First-principles data

alphaII-vanadyl phosphate by PET-OMat-S+D3(BJ) (machine-learned potential) -> relative total energy (C2/c phase taken as zero) -45.66 meV per atom
ZrSnS4, nanosheet by GGA-PBE -> mean NN distance 2.569 Å, thickness excluding van der Waals radii 2.930 Å, lattice constant a 3.674 Å, unit-cell edge length b 6.468 Å, avg. NN distance at the Zr site (6 neighbors) 2.587 Å
CuGaBr4 (space group C2/m) by MACE-MPA-0+D3(BJ) (machine-learned potential) (remark: without LO-TO splitting) -> maximum zone-center phonon frequency (no LO-TO splitting) 217 cm-1
Au2CuIn (space group P3m1) by SevenNet-l3i5 (machine-learned potential) -> Voigt–Reuss–Hill shear modulus 10.30 GPa, aggregate Young's modulus Y (VRH) 29.79 GPa, elastic stiffness constant C11 91.25 GPa, elastic stiffness constant C12 82.41 GPa, elastic stiffness constant C13 88.32 GPa, elastic stiffness constant C33 155.7 GPa
α-quartz SiO2 (space group P3221) by GGA-PBEsol -> calculated bandgap 5.74 eV [observed: band gap 9.0 eV (quartz, approximate)]
Co3Ni2Si10 (space group I4/mmm) by GGA-PBEsol -> DOS within ~0.4 eV of EF 0.217 states/eV per atom
ZrVN2 (space group P-6m2) by GGA-PBE (remark: doubtful) -> mean Fermi velocity ⟨vF⟩ 2.954 10⁵ m/s
GeBiSbSe4 (space group R3m), on the lattice of SnBiSbSe4 by rev-vdW-DF2 -> mean NN distance 2.847 Å, avg. NN distance at the Ge site (3 neighbors) 2.698 Å
CsPbBr2Cl (space group P4/mmm), (100) biaxial strain, ε = -1.6% by r²SCAN -> cell volume per atom 39.0 Å³ per atom
beta-Si3N4 (space group P63/m) by PET-OMAD-S (machine-learned potential) -> E_f -1.25 eV/atom [observed: formation enthalpy -1.226 eV/atom (powder, 298.15 K, fluorine combustion calorimetry)]
rhombohedral antimony (space group R-3m), (10-10) biaxial strain, ε = -1% by GGA-PBE (remark: doubtful) -> DOS within ~0.2 eV of EF 0.064 states/eV per atom
HgHF (space group F-43m) by GW (G₀W₀@PBE) -> calculated Eg^dir 1.679 eV
tantalum pentoxide (space group C2/m), (001) biaxial strain, ε = -0.5% by DFT-LDA -> first-shell Ta bond distance (max.) 2.144 Å, strain perpendicular to the (001) plane 0.581 %
SnSiS4 (space group I-4) by DFT-LDA -> cell volume per atom 22.9 Å³ per atom
boron nitride (space group P-6m2) by DFT-LDA -> lowest q = 0 optical phonon frequency ν_opt (minus sign if imaginary) 43.78 cm-1
calcium metaniobate (space group Fm-3m) by r²SCAN -> cell volume per atom 13.9 Å³ per atom [observed: CaNb2O6 (Pbcn): volume 12.41 Å³/atom (diffraction)]